{"compound": "CsKPdGe2", "space_group": "P-6m2, #187", "system": "biaxial ε_∥ = +2%, (10-10) plane", "method": "DFT-LDA", "lowest optical-branch frequency at the BZ center (negative for an imaginary mode) [cm^-1]": 24.00}
{"compound": "ZrSiO4", "space_group": "I41/amd", "system": "+3% biaxial strain in the (110) plane", "method": "GGA-PBEsol", "lowest optical-branch frequency at the BZ center (negative for an imaginary mode) [cm^-1]": 145.7, "average electronic part of the relative permittivity": 4.263, "isotropically averaged refractive index n(λ → ∞)": 2.065, "experimental value": "unstrained ZrSiO4 (zircon, I41/amd): electronic permittivity = 3.84 (above 10^12 Hz), refractive index = 1.95 (average)"}
{"compound": "Rb2H2Te", "space_group": "C2/c, #15", "system": "biaxial ε_∥ = +0.8%, (100) plane", "method": "DD-RSH-CAM", "calculated direct band gap [eV]": 5.112}
{"compound": "BaAu2SnS2Se2", "space_group": "C2, #5", "method": "r²SCAN", "cell volume per atom [Å3/atom]": 28}
{"compound": "ZrNbWPd", "space_group": "Immm, #71", "system": "[010] axis strained uniaxially by +2%", "method": "HSEsol", "D(E) averaged from about 0.2 eV below to about 0.2 eV above E_F [states/eV per atom]": 0.625, "strain-induced change in total energy [meV atom⁻¹]": 3.696, "uniaxial stress σ (positive in tension) [GPa]": 3.023}
{"compound": "SrZrAg2Zn2", "space_group": "P-3m1", "method": "GGA-PBEsol", "ν (Hill average)": 0.337, "longitudinal acoustic velocity (polycrystalline average) [km/s]": 3.706, "shear sound speed (polycrystalline) [km/s]": 1.836, "elastic Debye temperature θ_D [K]": 221.2}
{"compound": "KAgZn3S2O2", "space_group": "Cm, #8", "method": "GGA-PBEsol", "cell volume per atom [Å3/atom]": 17}
{"compound": "rock-salt MgSe", "method": "rVV10", "E_form [eV atom⁻¹]": -1.2, "experimental value": "formation enthalpy = -272.3 kJ/mol, or -1.411 eV/atom (rocksalt, 298 K)"}
{"compound": "ScYO2", "space_group": "R-3m", "method": "MACE-MPA-0 (machine-learned potential)", "E_form [eV atom⁻¹]": -2.9}
{"compound": "Ca2La2Zn", "space_group": "Cmcm, #63", "method": "BLYP", "remark": "doubtful: it includes the strain energy of another functional's geometry", "enthalpy of mixing ΔH_mix from the I4/mmm end members Ca4Zn and La4Zn [meV atom⁻¹]": 35.48}
{"compound": "ScV3B8", "space_group": "P6/mmm", "method": "r²SCAN", "bulk resistivity at room temperature [μΩ·cm]": 12}
{"compound": "Y3Sc2In2N7", "space_group": "I4/mmm", "method": "GGA-PBEsol", "lowest optical-branch frequency at the BZ center (negative for an imaginary mode) [cm^-1]": 20.62}
{"compound": "Zn2CdAl2", "space_group": "I4/mmm, #139", "method": "HSE", "D(E) averaged from about 0.2 eV below to about 0.2 eV above E_F [states/eV per atom]": 0.266}
{"compound": "MoSi3C4", "space_group": "Cm, #8", "method": "MACE-MPA-0 (machine-learned potential)", "lowest optical-branch frequency at the BZ center (negative for an imaginary mode) [cm^-1]": 162.8}
{"compound": "AsSeCl", "space_group": "P21/m, #11", "method": "AFQMC", "crystal binding energy relative to isolated atoms [eV atom⁻¹]": 2.712}
{"compound": "L12 NbIr3", "method": "r²SCAN", "cell volume per atom [Å3/atom]": 15, "experimental value": "volume = 14.75 Å³/atom (diffraction)"}